## Sm3Sc3Pd2Ag in P-62m
DFT (r2SCAN) results
average volume per atom: 24.3 Å^3/atom

## barium lanthanum magnesium oxide (BaLa2MgO5) in I4/mcm, compare: mixture
RPBE results
volume calculated with the RPBE functional: 16.23 Å^3/atom
formation energy computed using the RPBE functional: -2.844 eV per atom

## Rh3Si2Te4 in P2_1/c
r²SCAN+rVV10 results
volumetric mass density: 8.04 g/cm3
decomposition energy (negative if stable): 30 meV atom⁻¹
cohesive energy Ec: 4.64 eV per atom
density of states at the Fermi level: 0.47 per eV per atom

## HO–Si–O–Si(O)–OH surface dimer
DFT-PBE results
destabilisation due to strain and steric congestion: 0.22 eV per dimer

## Ba2Rh in Cmcm, (010) surface
DFT-PBE results
work function φ: 2.47 eV

## lithium lutetium iodide (Li3LuI6) in C2
r²SCAN+rVV10 results
ΔEf: -1.42 eV per atom

## ThCr2Si2-type Co2SmSi2
DFT (r2SCAN) results
ΔEf: -0.72 eV per atom

## niobium technetium oxide (NbTcO6) in R3
r²SCAN+rVV10 results
ΔEf: -1.97 eV per atom

## lead zirconate (PbZrO3) in Ima2
DFT (r2SCAN) results
shallow-donor binding energy in the hydrogenic effective-mass approximation: 0.760 meV
effective donor Bohr radius aD: 94.6 Å
static permittivity εs in the screened Coulomb potential of a point charge: 104.7

## chromium vanadium oxide (CrVO5) in C2
DFT (r2SCAN) results
calculated smallest valence-to-conduction band separation at the same k-point: 1.49 eV

## intermetallic RbSrPd4 (100) surface in F-43m
DFT (r2SCAN) results
work function φ: 2.40 eV

## dilute solid solution of cadmium in silver held at 750 °C and −1.5 GPa
DFT-PBEsol results
remark: positive pressure is hydrostatic tension
Ω_rel of the solute: 1.99 Å^3
frequency prefactor: 1.95 THz

## Ge, doped with 10^20.22 cm⁻³ Ga, grown at 900 °C
VASP (PBEsol with hybrid band edges) results
log₁₀(p/cm⁻³): 20.22
log10 of the number of compensating elementary charges per cm³: 14.1
dopant supersaturation: -0.333 eV

## Al2O3: α-Al2O3 with 1 C, 2 O and 2 H added, and 1 Al removed, in charge state −1, structure 7a33b2
Our DFT code (PBEsol) results
energy relative to the initial configuration: -1.19 eV

## CuAlO2 grown in a hydrogen ambient (10^−2 bar, 650 °C, anion share 1, Cu share 0.5) with Mg at a doping level of 10^20.1 cm⁻³ and given a post-growth anneal at 500 °C
HSE06 defect energies in mass-action equilibrium results
remark: hydrogen from H2 or its compound with the anion, whichever gives it the lower chemical potential; an upper limit
log10 of the number of compensating elementary charges per cm³: 12

## tantalum selenide (Ta2Se) in P4/nmm
r²SCAN+rVV10 results
calculated band gap: 0.00 eV
measured: band gap = 0 eV (a metal, no gap)